We ran DFT-r2SCAN on Mg2ZnGa in P4/mmm and found that its mean Mg Bader volume is 6.5 Å³, its mean Zn Bader volume is 28.5 Å³ and its mean Ga Bader volume is 30.5 Å³. When Fe$_{3}$AsN in I4/mcm, tetragonal is calculated with DFT-r2SCAN, the EFG tensor eigenvalue V$_{zz}$ for As is -8.08 ×10²¹ V/m², the As-site field-gradient asymmetry parameter is 0.00, the As NQCC (absolute value) is 60.7 MHz, the highest ν$_{NQR}$(As) is 30.4 MHz, the EFG tensor eigenvalue V$_{zz}$ for N is 1.37 ×10²¹ V/m² and the N-site field-gradient asymmetry parameter is 0.00. When Rb$_{4}$AgNp$_{3}$O$_{12}$ in Im-3m, cubic is calculated with r²SCAN+U, the EFG tensor eigenvalue V$_{zz}$ for Rb is 1.20 ×10²¹ V/m², the Rb-site field-gradient asymmetry parameter is 0.00, the Rb NQCC (absolute value) is 3.87 MHz, the highest ν$_{NQR}$(Rb) is 1.93 MHz and the EFG tensor eigenvalue V$_{zz}$ for Ag is 0.00 ×10²¹ V/m². When Hf$_{2}$VAl in P4/mmm, tetragonal is calculated with DFT-r2SCAN, the ΔE$_{f}$ is -0.2 eV/atom. We ran r²SCAN+rVV10 on C$_{10}$H$_{8}$BrNO$_{2}$ in P-1, triclinic and found that its stiffness matrix element C$_{24}$ is 2.7 GPa, its stiffness matrix element C$_{25}$ is 3.4 GPa, its stiffness matrix element C$_{26}$ is -0.2 GPa, its stiffness matrix element C$_{34}$ is -0.4 GPa, its stiffness matrix element C$_{35}$ is -0.8 GPa and its stiffness matrix element C$_{36}$ is 1.0 GPa. When Ba$_{8}$V$_{7}$O$_{22}$ in C2/m, monoclinic is calculated with r²SCAN+U, the band-gap shift per unit pressure is 10.9 meV/GPa, the computed hydrostatic deformation potential of the gap (dE_g/dlnV) is -1.04 eV, the computed volume deformation potential of the minimum direct band gap is -1.10 eV, the logarithmic derivative of the magnetic moment with respect to volume is 0.12 and the bulk modulus under hydrostatic loading is 95.5 GPa. When Dy$_{2}$(CO$_{3}$)$_{3}$ in I2$_{1}$3, cubic is calculated with DFT-HSE06 (remark: 4f levels left out), the computed minimum vertical gap between the valence and conduction bands is 7.86 eV. We ran DFT-r2SCAN on Ba2Ta6O15(TeO3)2 in C2/m and found that its electron effective mass along b is 0.55 m_e, its electron mass 5° off the a-axis is 1.4 m_e and its electron effective mass along a direction 5° from the reciprocal axis c* is 3.0 m_e. We ran DFT-r2SCAN on Mg$_{3}$IrZn$_{2}$ in P2/m, monoclinic and found that its ΔE$_{f}$ is -0.2 eV/atom. We ran DFT-r2SCAN on Ba$_{2}$PtSi$_{3}$ in Fmmm, orthorhombic and found that its stiffness matrix element C$_{11}$ is 145 GPa, its stiffness matrix element C$_{12}$ is 29.8 GPa, its stiffness matrix element C$_{13}$ is 47.3 GPa, its stiffness matrix element C$_{22}$ is 107 GPa, its stiffness matrix element C$_{23}$ is 28.0 GPa and its stiffness matrix element C$_{33}$ is 145 GPa. When K2SnI2Cl2 in C2/m is calculated with r²SCAN+rVV10 shifted to the HSE06 gap, the energy at which direct absorption first reaches 1 per micrometre is 3.08 eV, the computed onset energy in excess of the band gap E$_{g}$ is 0.16 eV, the energy at which direct absorption first reaches 10 per micrometre is 3.66 eV, the α$_{dir}$(589 nm) is 0.00 per μm and the ideal PCE at 0.5 μm absorber thickness (direct transitions only) is 3.4 %. We ran r²SCAN shifted to the HSE06 gap on Zn$_{2}$SiO$_{5}$ in Imm2, orthorhombic and found that its static refractive index n(0) is 1.62, its high-frequency dielectric constant ε$_{∞}$ is 2.62, its n(589 nm) is 1.64, its long-wavelength Δn is 0.063, its optical birefringence at 589 nm is 0.066 and its ν$_{d}$ is 50. When VFe$_{4}$ in I4/m, tetragonal is calculated with DFT-r2SCAN, the stiffness matrix element C$_{16}$ is 12.7 GPa. We ran DFT-r2SCAN on Ta$_{3}$Pt$_{4}$ in I4/mmm, tetragonal and found that its mean Ta Bader volume is 13.6 Å³ and its mean Pt Bader volume is 18.6 Å³. When RTA (RbTiO(AsO$_{4}$)) is calculated with DFT-r2SCAN, the hull distance is 0.0 meV per atom, the E$_{coh}$ per atom is 5.16 eV/atom and the volumetric mass density is 4.00 g cm⁻³. When it is measured, the density is 4.05 g/cm³ (single crystal). When Rh$_{3}$Sn$_{2}$Ge in Cmcm, orthorhombic is calculated with DFT-r2SCAN, the Rh–Ge nearest-neighbor distance is 2.46 Å and the Rh–Sn nearest-neighbor distance is 2.70 Å. When C$_{12}$H$_{17}$NO$_{2}$S$_{4}$ in P-1, triclinic is calculated with r²SCAN+rVV10, the electron effective mass along an axis tilted 20 degrees from [101] is 2.4 m_e, the electron effective mass along an axis tilted 13 degrees from [1−1−1] is 4.7 m_e and the electron effective mass along an axis tilted 20 degrees from [110] is 12 m_e. We ran r²SCAN+rVV10 on C14H14ClN3O2 in P21 and found that its ΔE$_{f}$ is -0.1 eV/atom. When Mg$_{2}$TiRh$_{2}$ in Cmmm, orthorhombic is calculated with DFT-r2SCAN, the ΔE$_{f}$ is -0.6 eV/atom. When HfFeP in Pnma is calculated with DFT-r2SCAN, the average spin moment m$_{s}$ per Fe site including the moments it induces is 1.89 μB. When α-P$_{4}$S$_{3}$I$_{2}$ is calculated with DFT-HSE06, the computed bandgap energy is 2.9 eV. We ran DFT-r2SCAN on cyanochroite (K$_{2}$Cu(SO$_{4}$)$_{2}$·6H$_{2}$O) and found that its V/N is 10 A^3/atom. As measured, it has a volume of 10.62 Å³/atom (diffraction). When NaIr4P12 in Im-3 is calculated with DFT-r2SCAN, the L* (CIELAB colour) is 66, the CIELAB a* (+ red, − green) is 0.00, the b* coordinate in CIELAB colour space is -6 and the CIE 1976 a,b chroma is 6. We ran DFT-r2SCAN on Sc$_{4}$ZrNi in P4/mmm, tetragonal (remark: metallic, and in good metals electrons carry most of the heat) and found that its B/G is 2.24, its v$_{l}$ is 5.10 km/s, its sound velocity v$_{T}$ (shear mode) is 2.70 km/s, its mean acoustic wave velocity is 3.02 km/s, its Θ$_{D}$ is 322 K and its amorphous limit of the lattice thermal conductivity is 0.75 W/m·K.